Task: estimate the GGA-PBEsol result for SrCaAgBi (F-43m).
Answer: compression modulus 38 GPa

Task: estimate the OFR2 result for RhAu (Fddd).
Answer: N(E) within ~0.4 eV of E_F 1.155 states/eV per atom, electron spin polarization in an energy window around E_F -8.37 % and largest on-site spin moment 0.843 μ_B

Task: estimate the r²SCAN result for CdIn₂Se₄ (cadmium indium selenide) (I-42m) (remark: doubtful).
Answer: ε_s 10.2

Task: estimate the r2SCAN+D3(BJ) result for K₂CaSnO₄ (P2/m).
Answer: heat of formation -2.21 eV/atom

Task: estimate the r²SCAN result for LuZn2In (Fm-3m).
Answer: heat of formation -0.25 eV/atom

Q: What does r²SCAN give for Cs₂HfF₆ (caesium hexafluorohafnate) (P-3m1)?
A: The V/N is 19.3 Å3/atom.
Experiment gives Cs2HfF6 (P-3m1) a volume of 19.65 Å³/atom (diffraction).

Task: estimate the HSE06 result for SrYAl₄ (I-4m2).
Answer: N(E) within ~0.2 eV of E_F 0.536 states/eV per atom

Q: What does r²SCAN give for zincblende Si₀.₅Ge₀.₅ (uniaxial strain ε = +1.5% along [110])?
A: The D_calc is 3.890 g cm⁻³, the mean nearest-neighbour (NN) spacing is 2.402 angstrom, the smallest first-neighbour distance of silicon is 2.402 angstrom, the distance from Si to its farthest first-shell neighbor is 2.415 angstrom and the average transverse strain is -0.279 %.

Task: estimate the PET-MAD-S 1.6 (machine-learned potential) result for Cs₅F₄I (C2/m).
Answer: arithmetic mean of the Voigt and Reuss shear moduli 6.68 GPa, isotropic Young's modulus in the Voigt–Reuss–Hill (VRH) scheme 16.85 GPa, Poisson's ratio (Hill) 0.261, longitudinal wave velocity of the polycrystalline aggregate 2.198 km s⁻¹, transverse sound velocity v_t of the polycrystalline aggregate 1.250 km s⁻¹ and Debye characteristic temperature from elastic data 128.1 K

Q: What does PET-OMat-S (machine-learned potential) give for CrCo8 (I4/mmm)?
A: The arithmetic mean of the Voigt and Reuss shear moduli is 106.3 GPa, the isotropic Young's modulus in the Voigt–Reuss–Hill (VRH) scheme is 260.1 GPa, the elastic constant C11 is 328.4 GPa, the elastic constant C12 is 27.20 GPa, the elastic constant C13 is 115.3 GPa and the elastic constant C33 is 236.8 GPa.

Task: estimate the PET-OMat-S (machine-learned potential) result for TiTaSi2 (P2/m) (remark: without LO-TO splitting).
Answer: ω_max(Γ) 363 cm^-1

Q: What does r²SCAN give for NaZr₂PTe₂ (R-3m)?
A: The V/N is 24.3 Å3/atom.